Computed values

LaGaTeSe (space group No. 6), 2 + 2 superlattice
functional: GGA-PBEsol
ΔHf: -1.22 eV atom⁻¹

Sc₄AuCu₂Cd (space group No. 166)
functional: r²SCAN
ΔHf: -0.43 eV atom⁻¹

NbMoCN (space group No. 187), 4 + 4 superlattice
functional: TM
ΔHf: -0.50 eV atom⁻¹

Cr3Si-type triniobium aluminide
functional: MS2
computed electronic band gap: 0.00 eV
experimental value: band gap 0 eV (a metal, no gap)

Mg2La3Sn (space group Cmmm)
functional: GGA-PBEsol
volume per atom: 29.5 Å³/atom

Ni₂Al₃ (space group No. 139)
functional: HSE03
computed electronic band gap: 0.00 eV

KRbTiCl5 (space group Pmm2), 2 + 2 superlattice
functional: MACE-MPA-0 (machine-learned potential)
ΔHf: -1.92 eV atom⁻¹

YNi2Si2 (space group P4/nmm)
functional: GGA-PBEsol
ΔHf: -0.92 eV atom⁻¹

gadolinium indate (GdInO₃) (space group No. 156), 1 + 1 superlattice
functional: TASK
net spin moment: 1.40 μ_B/atom

Sr₂OTe (space group No. 129)
functional: r²SCAN
electron effective mass: 0.36 m0

TaTiSi₂ (space group No. 26), 2 + 2 superlattice
functional: MACE-MPA-0 (machine-learned potential)
GH: 94.53 GPa
Hill-averaged Young's modulus: 238.1 GPa
maximum phonon frequency at Γ (simulation cell): 412.1 cm^-1
Hill-averaged Poisson ratio: 0.259
polycrystalline P-wave velocity: 6.070 km s⁻¹
transverse acoustic velocity vT in polycrystalline form: 3.460 km s⁻¹

Y₂Co₃RuGe₄ (space group No. 115)
functional: r²SCAN
volume per atom: 16.2 Å³/atom